{"formula": "Al3Hf2Ti2", "sg": "P6/mmm, no. 191", "case": "+1.5% axial strain in the [1-100] direction", "xc": "DFT (r2SCAN)", "lattice constant a [Å]": 5.299, "lattice constant c [Å]": 5.137, "density [g/cm³]": 7.154, "mean distance to the nearest neighbour [Å]": 2.664, "shortest distance from Al to its first shell of neighbours [Å]": 2.616, "longest distance from Al to its first shell of neighbours [Å]": 2.988}
{"formula": "Rb2KAu3Bi2", "sg": "R-3m", "xc": "DFT (r2SCAN)", "lattice constant a [Å]": 6.485, "lattice constant c [Å]": 22.26, "density [g/cm³]": 7.488, "mean distance to the nearest neighbour [Å]": 3.114}
{"formula": "corundum-type Mg4Ta2O9", "sg": "P-3c1", "case": "+0.75% biaxial strain in the (0001) plane", "xc": "hybrid DFT (HSE06)", "lattice constant a [Å]": 5.192, "lattice constant c [Å]": 13.97, "density [g/cm³]": 6.143, "mean distance to the nearest neighbour [Å]": 1.971, "shortest distance from Ta to its first shell of neighbours [Å]": 1.902, "longest distance from Ta to its first shell of neighbours [Å]": 2.114, "experimental value": "unstrained Mg4Ta2O9 (P-3c1): a = 5.165, c = 14.046 Å (diffraction)"}
{"formula": "Ca2Ge3MgPt4", "sg": "P-4m2, no. 115", "case": "(110) in-plane biaxial strain of -1%", "xc": "DFT (r2SCAN)", "lattice constant a [Å]": 4.237, "lattice constant c [Å]": 10.57, "density [g/cm³]": 9.656, "mean distance to the nearest neighbour [Å]": 2.630, "shortest distance from Ge to its first shell of neighbours [Å]": 2.425, "longest distance from Ge to its first shell of neighbours [Å]": 2.591}
{"formula": "CdPb3SSe3", "sg": "P4mm, no. 99", "case": "(001) in-plane biaxial strain of -1%", "xc": "DFT (r2SCAN)", "lattice constant a [Å]": 4.225, "lattice constant c [Å]": 12.05, "density [g/cm³]": 7.740, "longest distance from Cd to its first shell of neighbours [Å]": 2.989, "strain normal to the (001) plane [%]": 0.268}
{"formula": "C26H16O2", "sg": "P21/c", "case": "at 1.5 GPa", "xc": "HSE06+D3", "lattice constant a [Å]": 17.20, "lattice constant b [Å]": 7.091, "lattice constant c [Å]": 6.502, "density [g/cm³]": 1.527, "mean distance to the nearest neighbour [Å]": 1.162, "shortest distance from H to its first shell of neighbours [Å]": 1.076, "experimental value": "C26H16O2 (P21/c): a = 17.914, b = 7.661, c = 6.658 Å (single crystal, 296 K, single-crystal X-ray diffraction, on the paper's own axes)"}
{"formula": "TaS2", "sg": "Fmm2", "case": "started as Fmm2", "xc": "r2SCAN+D3(BJ)", "lattice constant a [Å]": 3.327, "lattice constant b [Å]": 12.37, "lattice constant c [Å]": 5.735, "density [g/cm³]": 6.900, "mean distance to the nearest neighbour [Å]": 2.463, "shortest distance from Ta to another atom [Å]": 2.463, "experimental value": "TaS2 (phase not stated): density = 6.86 g/cm³"}
{"formula": "Au3PdSr4", "sg": "Pmm2, no. 25", "case": "+0.75% axial strain in the [001] direction", "xc": "DFT (r2SCAN)", "lattice constant a [Å]": 4.309, "lattice constant b [Å]": 4.656, "lattice constant c [Å]": 11.61, "density [g/cm³]": 7.471, "mean distance to the nearest neighbour [Å]": 3.075, "shortest distance from Au to its first shell of neighbours [Å]": 2.875}
{"formula": "InNi2PdSb", "sg": "P3m1, no. 156", "xc": "DFT (r2SCAN)", "lattice constant a [Å]": 4.200, "lattice constant c [Å]": 5.351, "density [g/cm³]": 9.350, "mean distance to the nearest neighbour [Å]": 2.559}
{"formula": "Ag2CrFS2", "sg": "P-3m1, no. 164", "case": "parallel spins", "xc": "DFT-PBEsol", "lattice constant a [Å]": 3.495, "lattice constant c [Å]": 8.906, "density [g/cm³]": 6.183, "mean distance to the nearest neighbour [Å]": 2.439}
{"formula": "W2TiS5Te", "sg": "Cm", "xc": "HSE06+D3", "lattice constant a [Å]": 16.07, "lattice constant b [Å]": 3.246, "lattice constant c [Å]": 7.471, "density [g/cm³]": 6.544, "mean distance to the nearest neighbour [Å]": 2.415, "β of the conventional cell [°]": 113.6}
{"formula": "ordered Al0.5Ga0.5Se", "sg": "Cm, no. 8", "xc": "HSE06+D3", "lattice constant a [Å]": 6.519, "lattice constant b [Å]": 11.29, "lattice constant c [Å]": 8.529, "density [g/cm³]": 4.181, "mean distance to the nearest neighbour [Å]": 2.436, "β of the conventional cell [°]": 104.8}
{"formula": "Au2CuSn4", "sg": "C2/m, no. 12", "case": "(010) in-plane biaxial strain of +4.5%", "xc": "DFT (r2SCAN)", "lattice constant a [Å]": 13.35, "lattice constant b [Å]": 3.974, "lattice constant c [Å]": 7.399, "density [g/cm³]": 9.470, "mean distance to the nearest neighbour [Å]": 2.749, "longest distance from Cu to its first shell of neighbours [Å]": 2.785}
{"formula": "MgCd5Se2Te4", "sg": "P3m1", "xc": "DFT-PBEsol", "lattice constant a [Å]": 4.476, "lattice constant c [Å]": 21.96, "density [g/cm³]": 5.468, "mean distance to the nearest neighbour [Å]": 2.720}
{"formula": "Si2Ti2Zr", "sg": "P4/mbm, no. 127", "case": "-2% axial strain in the [001] direction", "xc": "DFT (r2SCAN)", "lattice constant a [Å]": 6.967, "lattice constant c [Å]": 3.323, "density [g/cm³]": 5.006, "mean distance to the nearest neighbour [Å]": 2.566, "shortest distance from Zr to its first shell of neighbours [Å]": 2.765, "longest distance from Zr to its first shell of neighbours [Å]": 3.323}
{"formula": "Ni2CuAl4", "sg": "C2/m", "xc": "DFT (r2SCAN)", "lattice constant a [Å]": 10.55, "lattice constant b [Å]": 2.738, "lattice constant c [Å]": 6.550, "density [g/cm³]": 5.080, "mean distance to the nearest neighbour [Å]": 2.410, "β of the conventional cell [°]": 93.67}
{"formula": "C40H60N2O6", "sg": "P-1", "xc": "rVV10", "remark": "doubtful", "lattice constant a [Å]": 4.962, "experimental value": "a = 5.097, b = 10.746, c = 16.604 Å (single crystal, 120 K, single-crystal X-ray diffraction, on the paper's own axes)"}
{"formula": "Al5Rh2Ti", "sg": "Cm, no. 8", "case": "-1.6% axial strain in the [001] direction", "xc": "DFT (r2SCAN)", "lattice constant a [Å]": 18.42, "lattice constant b [Å]": 2.972, "lattice constant c [Å]": 4.315, "density [g/cm³]": 5.469, "mean distance to the nearest neighbour [Å]": 2.546, "shortest distance from Ti to its first shell of neighbours [Å]": 2.664}
{"formula": "ordered Mn8Sn0.5Ge0.5", "sg": "C2/m, no. 12", "xc": "DFT (r2SCAN)", "lattice constant a [Å]": 8.331, "lattice constant b [Å]": 7.555, "lattice constant c [Å]": 7.073, "density [g/cm³]": 8.812, "mean distance to the nearest neighbour [Å]": 2.327, "β of the conventional cell [°]": 115.0}
{"formula": "MgSc2S4", "sg": "Fd-3m", "xc": "DFT-PBEsol", "lattice constant a [Å]": 10.58, "density [g/cm³]": 2.717, "mean distance to the nearest neighbour [Å]": 2.474, "shortest distance from Sc to its first shell of neighbours [Å]": 2.564, "longest distance from Sc to its first shell of neighbours [Å]": 2.564, "experimental value": "a = 10.627 Å (diffraction)"}
{"formula": "Hf4TaC5", "sg": "I4/m", "xc": "DFT (r2SCAN)", "lattice constant a [Å]": 7.272, "lattice constant c [Å]": 4.598, "density [g/cm³]": 13.04, "mean distance to the nearest neighbour [Å]": 2.278}
{"formula": "Mg2Pb3S3Se2", "sg": "Imm2, no. 44", "xc": "hybrid DFT (HSE06)", "lattice constant a [Å]": 4.019, "lattice constant b [Å]": 5.856, "lattice constant c [Å]": 20.65, "density [g/cm³]": 6.317, "mean distance to the nearest neighbour [Å]": 2.751, "shortest distance from Se to its first shell of neighbours [Å]": 2.871}
{"formula": "ordered In0.4Al0.6P", "sg": "R3m, no. 160", "case": "(0001) in-plane biaxial strain of -2%", "xc": "DFT-PBEsol", "lattice constant a [Å]": 3.902, "lattice constant c [Å]": 49.44, "density [g/cm³]": 3.558, "mean distance to the nearest neighbour [Å]": 2.396, "shortest distance from P to its first shell of neighbours [Å]": 2.349, "longest distance from P to its first shell of neighbours [Å]": 2.537}
{"formula": "La3NbO7", "sg": "Cmcm", "xc": "hybrid DFT (HSE06)", "lattice constant a [Å]": 11.13, "lattice constant b [Å]": 7.569, "lattice constant c [Å]": 7.764, "density [g/cm³]": 6.313, "mean distance to the nearest neighbour [Å]": 2.150, "shortest distance from O to its first shell of neighbours [Å]": 1.980, "experimental value": "a = 11.176, b = 7.639, c = 7.761 Å (polycrystal, X-ray diffraction, on the paper's own axes)"}
{"formula": "ordered Cs2AuAs0.5Sb0.5", "sg": "Amm2, no. 38", "xc": "DFT (r2SCAN)", "lattice constant a [Å]": 7.046, "lattice constant b [Å]": 11.46, "lattice constant c [Å]": 7.893, "density [g/cm³]": 5.848, "mean distance to the nearest neighbour [Å]": 3.119}
{"formula": "Hf2Ti2C3O", "sg": "R-3m", "case": "at 15 GPa", "xc": "DFT (r2SCAN)", "lattice constant a [Å]": 3.120, "lattice constant c [Å]": 30.37, "density [g/cm³]": 9.822, "mean distance to the nearest neighbour [Å]": 2.157, "mean distance from the Ti site to its 6 nearest neighbours [Å]": 2.149}
{"formula": "Hf3V2C3N2", "sg": "I4/mmm", "xc": "DFT (r2SCAN)", "lattice constant a [Å]": 3.132, "lattice constant c [Å]": 22.29, "density [g/cm³]": 10.66, "mean distance to the nearest neighbour [Å]": 2.105}
{"formula": "Au7Cu", "sg": "Fmmm", "xc": "DFT (r2SCAN)", "lattice constant a [Å]": 5.791, "lattice constant b [Å]": 8.137, "lattice constant c [Å]": 11.47, "density [g/cm³]": 17.73, "mean distance to the nearest neighbour [Å]": 2.802}
{"formula": "O3SiZn", "sg": "Pmma, no. 51", "xc": "r2SCAN+rVV10", "lattice constant a [Å]": 8.555, "lattice constant b [Å]": 2.874, "lattice constant c [Å]": 4.520, "density [g/cm³]": 4.227, "mean distance to the nearest neighbour [Å]": 1.695, "experimental value": "O3SiZn (ilmenite, R-3): density = 5.253 g/cm³ (X-ray density, powder X-ray diffraction)"}
{"formula": "CeZnPO", "sg": "R-3m", "case": "+0.75% biaxial strain in the (10-10) plane", "xc": "DFT-PBEsol", "lattice constant a [Å]": 3.923, "lattice constant c [Å]": 30.68, "density [g/cm³]": 6.113, "mean distance to the nearest neighbour [Å]": 2.358, "shortest distance from P to its first shell of neighbours [Å]": 2.381, "longest distance from P to its first shell of neighbours [Å]": 2.526, "experimental value": "unstrained CeZnPO (R-3m): a = 4.012, c = 31.21 Å"}
{"formula": "B6Y", "sg": "Pm-3m, no. 221", "xc": "DFT (r2SCAN)", "lattice constant a [Å]": 4.090, "density [g/cm³]": 3.732, "mean distance to the nearest neighbour [Å]": 1.823, "shortest distance from B to its first shell of neighbours [Å]": 1.626, "longest distance from B to its first shell of neighbours [Å]": 1.742, "experimental value": "a = 4.113 Å (cubic, CsCl type), density = 3.7 g/cm³"}
{"formula": "Sc4In2GaN7", "sg": "I4mm", "case": "+0.8% uniaxial strain along [001]", "xc": "DFT (r2SCAN)", "lattice constant a [Å]": 3.201, "lattice constant c [Å]": 31.81, "density [g/cm³]": 5.882, "mean distance to the nearest neighbour [Å]": 2.201, "shortest distance from Ga to its first shell of neighbours [Å]": 2.116, "longest distance from Ga to its first shell of neighbours [Å]": 2.263}